LiYbO2 in C2/m by DFT-r2SCAN -> ρ_calc 7.37 g/cm3, decomposition energy ΔE_d (compound minus competing phases) 31 meV per atom, cohesive energy (E_coh) 5.22 eV per atom
K2CdO2 in Pbcn by r2SCAN+rVV10 -> bulk modulus 49 GPa
Ni6Si2As in P-62m by DFT-r2SCAN -> shear elastic modulus 64 GPa, E 174 GPa
Mo2FeB2 in P4/mbm by DFT-r2SCAN -> net magnetic moment μ 0.00 μB per atom
In2SiTe5 in Imm2 by DFT-r2SCAN -> shear elastic modulus 10 GPa, E 27 GPa
Li2MnI4 in I-42m by r2SCAN+rVV10 -> net magnetic moment μ 0.00 μB per atom
RbAuCl3 in P4_2/mnm by r2SCAN+rVV10 -> atomic volume 28.0 Å3/atom
Ba4Sb3 in I-43d by DFT-r2SCAN -> ρ_calc 5.21 g/cm3, decomposition energy ΔE_d (compound minus competing phases) 35 meV per atom, cohesive energy (E_coh) 3.52 eV per atom, Fermi-level density of states 1.12 per eV per atom
LiCoBe4 in F-43m, no spin by DFT-r2SCAN -> atomic volume 8.8 Å3/atom
C15 CaIr2 in Fd-3m by DFT-r2SCAN -> largest site-resolved magnetic moment 0.24 Bohr magnetons, magnetization 0.10 T, absolute value of the spin polarization at E_F 2 %, energy by which FM order is favored over the best competing order 5 meV per magnetic atom
Cs4Au2(CN)Cl in R3m by r2SCAN+rVV10 -> ρ_calc 5.62 g/cm3, decomposition energy ΔE_d (compound minus competing phases) 64 meV per atom, cohesive energy (E_coh) 3.50 eV per atom
Fe9NbO16 in P3m1 by r2SCAN+U -> E_f -1.83 eV per atom
Li2CoGeO4 in Pc by DFT-r2SCAN -> ρ_calc 4.02 g/cm3, decomposition energy ΔE_d (compound minus competing phases) 4 meV per atom, cohesive energy (E_coh) 4.78 eV per atom
marcasite FeS2 in Pnnm by DFT-r2SCAN -> E_f -0.52 eV per atom [observed: formation enthalpy = -169.45 kJ/mol (marcasite, 298.15 K)]
tetragonal double perovskite Sr2CdWO6 in I4/m by r2SCANh -> computed smallest direct gap 4.45 eV, ρ_calc 6.96 g/cm3, decomposition energy ΔE_d (compound minus competing phases) 17 meV per atom
MgMnO2(OH)2 in Fdd2 by PBE+U -> largest site-resolved magnetic moment 2.88 Bohr magnetons, magnetization 0.54 T, energy by which FM order is favored over the best competing order 9 meV per magnetic atom
ramsdellite TiO2 by DFT-r2SCAN -> net magnetic moment μ 0.00 μB per atom
Cs2NiFeO4 in I-4 by r2SCAN+U -> atomic volume 18.2 Å3/atom
U4C3As2 in C2/m by DFT-r2SCAN -> net magnetic moment μ 0.00 μB per atom
BN in R3m by vdW-DF-cx -> atomic volume 5.9 Å3/atom [observed: BN (F-43m): volume = 5.91 Å³/atom (diffraction)]
Co2CrBr6 in Pnnm by a study of an altermagnet's splitting in HSE06 (with r2SCAN+U+rVV10's k-mesh correction) (remark: from a coarse k-mesh) -> HSE06 mean altermagnetic band splitting 0.130 eV
LiPO2F2 in Pnma by PBE0 -> net magnetic moment μ 0.00 μB per atom
BiMnO3 in C2/c, transition: Curie by r2SCAN+U fit to orders -> mean-field T_C from exchange constants fitted to the energies of magnetic configurations 405 K, Weiss constant from a fit to ordered spin states 405 K, width of the magnon spectrum from mapping the energies of magnetic orders onto a spin model 106 meV, spin-wave stiffness D from energy mapping 103 meV Å² [observed: BiMnO3 (monoclinic distorted perovskite): Curie-Weiss temperature = 130 K (magnetic susceptibility)]
LiMn2F6 in C2/c by DFT-r2SCAN -> ρ_calc 3.80 g/cm3, decomposition energy ΔE_d (compound minus competing phases) 7 meV per atom, cohesive energy (E_coh) 4.43 eV per atom
InBi in P4/nmm by DFT (LDA) -> E_f -0.01 eV per atom
Ba4P2O in Cmce by r2SCAN+rVV10 -> E_f -1.72 eV per atom
Ba2GaTaO6 in Fm-3m by DFT-r2SCAN -> net magnetic moment μ 0.00 μB per atom
CrPS4 in C2/m by DFT-PBE -> ρ_calc 2.39 g/cm3, decomposition energy ΔE_d (compound minus competing phases) -12 meV per atom, cohesive energy (E_coh) 3.75 eV per atom [observed: CrPS4 (C2): density = 2.88 g/cm³ (directly measured density)]
Re3OsN in P63mc by DFT-r2SCAN (remark: metallic, and in good metals electrons carry most of the heat) -> average sound velocity v_m 3.80 km s⁻¹, highest acoustic velocity v_max over all propagation directions 6.34 km s⁻¹, speed of the slowest acoustic mode in its slowest direction 3.29 km s⁻¹, Z_ac (polycrystalline) 120.9 MRayl, Cahill minimum thermal conductivity κ_min at 300 K 1.12 W m⁻¹ K⁻¹
MgB4 in Pnma by r2SCAN+rVV10 -> shear elastic modulus 119 GPa, E 289 GPa
Mn2Rh3Ge in Immm by r2SCAN+rVV10 -> largest site-resolved magnetic moment 3.93 Bohr magnetons, magnetization 1.30 T, absolute value of the spin polarization at E_F 53 %, energy by which FM order is favored over the best competing order 27 meV per magnetic atom
SrCrF4 in I4/mcm by r2SCAN+U -> ρ_calc 4.07 g/cm3, decomposition energy ΔE_d (compound minus competing phases) -6 meV per atom [observed: SrCrF4 (I-4c2): density = 4.11 g/cm³ (direct density measurement)]